* Cu₂InAlSe₄ (space group Ama2, orthorhombic): SCAN computed band gap 0.0 eV
* P (space group Pm3̄m, cubic), at a pressure of 2.5 GPa: HSE06+D3(BJ) computed band gap 0.0 eV [experiment: P (black phosphorus (orthorhombic), Cmce) at ambient pressure: band gap 0.33 eV (4.4 K, scanning tunneling spectroscopy)]
* Sc3O (space group P6322): MS0 computed band gap 0.0 eV
* ZrS₂I₂ (space group P1̄, triclinic), (001) in-plane biaxial strain of +1.5%: r2SCAN+D3(BJ) computed band gap 1.5 eV
* Y₅CoLi₄ (space group P4/mmm, tetragonal): HSE06 hybrid DFT computed band gap 0.0 eV
* Zn₅SnS₅Se (space group Pm, monoclinic): MS0 computed band gap 1.4 eV
* Mg2PN3 (space group Cmc21), +0.75% uniaxial strain along [001]: HSE06 hybrid DFT computed band gap 5.1 eV [experiment: unstrained Mg2PN3 (Cmc21): band gap 5.3 eV (powder, N K-edge X-ray emission and absorption spectroscopy)]
* Cd₄S₂SeTe (space group P3m1, trigonal), -3% uniaxial strain parallel to [0001]: PBE0 computed band gap 1.5 eV
* SrTlO₆I (space group P312, trigonal), -2% uniaxial strain parallel to [11̄00]: HSE06 hybrid DFT computed band gap 3.4 eV
* SrB₂PbO₆ (space group R3̄, rhombohedral): HSE06 hybrid DFT computed band gap 3.7 eV
* ScAlPAs (space group I4₁md, tetragonal): DFT (PBEsol) computed band gap 0.0 eV
* Cu₂C₂N₂SeS (space group P3m1, trigonal): HSE06 hybrid DFT computed band gap 3.1 eV
* Sc2AsSb (space group R-3m), +1.5% biaxial strain in the (10-10) plane, other dimensions held: DFT (PBEsol) computed band gap 0.0 eV
* Ge2S3Se (space group Pm): N12 computed band gap 0.3 eV
* Co4Ni4N (space group I4/mmm), +2.4% uniaxial strain along [001]: HSE06 hybrid DFT computed band gap 0.0 eV
* Mo₆PtNi₂ (space group P3̄m1, trigonal): HISS computed band gap 0.0 eV